Computed values

NaCl-type SrTe / HSE06 / computed minimum vertical gap between the valence and conduction bands 3.29 eV / ρ_calc 4.76 g/cm3; vs experiment: smallest direct gap = 3.6 eV (optical spectroscopy), density = 4.83 g/cm³ (rock-salt)
PbS₂ (I4/mcm) / r2SCAN / computed minimum vertical gap between the valence and conduction bands 1.04 eV
La₂ThO₄Se (P4/mmm) / HSE06 / computed minimum vertical gap between the valence and conduction bands 3.52 eV
LiTlTe (Pnma) / HSE06 / computed minimum vertical gap between the valence and conduction bands 1.87 eV / computed Eg^SOC 1.16 eV
YScCl₆ (R3) / HSE06 / computed minimum vertical gap between the valence and conduction bands 5.67 eV
Rb₂PdC₂ (Pnnm) / HSE06 / computed minimum vertical gap between the valence and conduction bands 2.51 eV; vs experiment: Rb2PdC2 (P-3m1): smallest direct gap = 2.77 eV (powder, diffuse reflectance)
chalcostibite CuSbS₂ (Pnma) / HSE06 / computed minimum vertical gap between the valence and conduction bands 1.67 eV; vs experiment: smallest direct gap = 1.6 eV (300 K, optical absorption)
Ba₂NdBiO₆ (C2/m) / HSE06 (remark: 4f levels left out) / computed minimum vertical gap between the valence and conduction bands 3.64 eV
HgAl₂O₄ (Fd3̄m) / HSE06 / computed minimum vertical gap between the valence and conduction bands 2.92 eV
LiMgCd₃P₃ (Cm) / r2SCANh / computed minimum vertical gap between the valence and conduction bands 1.38 eV / ρ_calc 4.51 g/cm3
SrCu₂CdCl₆ (P312) / HSE06 / computed minimum vertical gap between the valence and conduction bands 3.58 eV
MgGeF₆ (R3̄) / HSE06 / computed minimum vertical gap between the valence and conduction bands 8.73 eV